We ran PBE on Sc3Ni2Si3 (Cmcm) and found that its volume is 16 Å³/atom. As measured, Sc3Ni2Si3 (Cmcm) has a volume of 15.80 Å³/atom (diffraction).
We ran PET-OMAD-S (machine-learned potential) on SnSi₆CGe₆ (Cm, No. 8) and found that its volume is 20 Å³/atom.
We ran r2SCAN+D3(BJ) on HfSbTe₄ (C2/m, No. 12) (C2/m chemical order, 67% hetero-pairs) and found that its volume is 32 Å³/atom.
When Cs4IrS4 (C2/m) (-1.5% uniaxial strain along [100]) is calculated with HSE06 (remark: not the ground state), the volume is 37 Å³/atom.
We ran r2SCAN-L on CdHg₃Se₃Te (Amm2, No. 38) and found that its volume is 32 Å³/atom.
When K₂CdGe (Cmcm, No. 63) (under 2 GPa pressure) is calculated with SCAN+rVV10, the volume is 30 Å³/atom.
When PdRu₅Ge₃ (Amm2, No. 38) is calculated with MACE-MPA-0 (machine-learned potential), the volume is 15 Å³/atom.
We ran r2SCAN on 2H-CuAlO2 (P63/mmc) (+0.5% biaxial strain in the (10-10) plane) and found that its volume is 10 Å³/atom. As measured, unstrained CuAlO2 (P63/mmc) has a volume of 9.99 Å³/atom (diffraction).
When In₂Al₃P₄Sb (Imm2, No. 44) is calculated with MS1, the volume is 24 Å³/atom.
When Mg₂STe (P1, No. 1) is calculated with SevenNet-l3i5 (machine-learned potential), the volume is 28 Å³/atom.
We ran PBEsol on B2 CoFe (biaxial ε∥ = +4.5%, (110) plane) and found that its volume is 12 Å³/atom. As measured, unstrained CoFe (Pm-3m) has a volume of 11.66 Å³/atom (diffraction).
When GaAl4BSb6 (P3m1) is calculated with PBEsol, the volume is 27 Å³/atom.
We ran r2SCAN+rVV10 on SiSbTe₃ (P1, No. 1) and found that its volume is 30 Å³/atom.
When PtSeO₄ (Cmcm, No. 63) (under 5 GPa pressure) is calculated with r2SCAN+rVV10, the volume is 11 Å³/atom.
When Sn7C2Si5 (R3m) is calculated with PET-OMAD-S (machine-learned potential), the volume is 23 Å³/atom.
When CdSiBr₆ (R3̄, No. 148) is calculated with PET-MAD-S 1.6 (machine-learned potential), the volume is 27 Å³/atom.
When MoGa (R3̄m, No. 166) is calculated with r2SCAN, the volume is 15 Å³/atom.
When Mn4Si7 (P-4c2) (+1.6% uniaxial strain along [001]) is calculated with r2SCAN, the volume is 12 Å³/atom. As measured, unstrained Mn4Si7 (P-4c2) has a volume of 12.16 Å³/atom (diffraction).
When RuAg₂Cu₃ (P3m1, No. 156) is calculated with MACE-MPA-0 (machine-learned potential), the volume is 14 Å³/atom.
When Cs₂KIrO₆ (Fm3̄m, No. 225) is calculated with PBEsol, the volume is 18 Å³/atom.
We ran PBEsol on cubic trivanadium silicide (uniaxial [111] strain of +1.5%) and found that its volume is 13 Å³/atom. In experiments on unstrained V3Si (Pm-3n), the volume is 13.03 Å³/atom (diffraction).
We ran PBEsol on Ca₂TiRh₃ (R3̄m, No. 166) (biaxial ε∥ = +3.6%, (112̄0) plane) and found that its volume is 19 Å³/atom.
We ran PET-OMat-S (machine-learned potential) on LuSeO₃F (P1̄, No. 2) (biaxial ε∥ = -1.5%, (001) plane) and found that its volume is 16 Å³/atom.
We ran PBEsol on Pb₇S₃SeTe₃ (R3m, No. 160) and found that its volume is 29 Å³/atom.
When Sc5Ag4Sn (P4/mmm) is calculated with PET-OMat-S (machine-learned potential), the volume is 21 Å³/atom.
When V2Au (C2/m) is calculated with PBEsol, the volume is 14 Å³/atom.
When americium disulfide (AmS₂) (P2₁/m, No. 11) is calculated with MS1 (remark: not the ground state), the volume is 20 Å³/atom.
When CuInSb (I4mm, No. 107) is calculated with r2SCAN+SOC, the volume is 22 Å³/atom.
We ran PBEsol on neptunium monosulfide (NpS) (Fm3̄m, No. 225) and found that its volume is 20 Å³/atom.
We ran SevenNet-l3i5 (machine-learned potential) on Co₄Pd₃ (R3̄m, No. 166) and found that its volume is 13 Å³/atom.
When SrAu₂GeO₄ (I222, No. 23) (uniaxial [010] strain of -2%) is calculated with HSE06, the volume is 17 Å³/atom.
We ran SevenNet-l3i5 (machine-learned potential) on CdZnO₂ (I4₁/amd, No. 141) and found that its volume is 12 Å³/atom.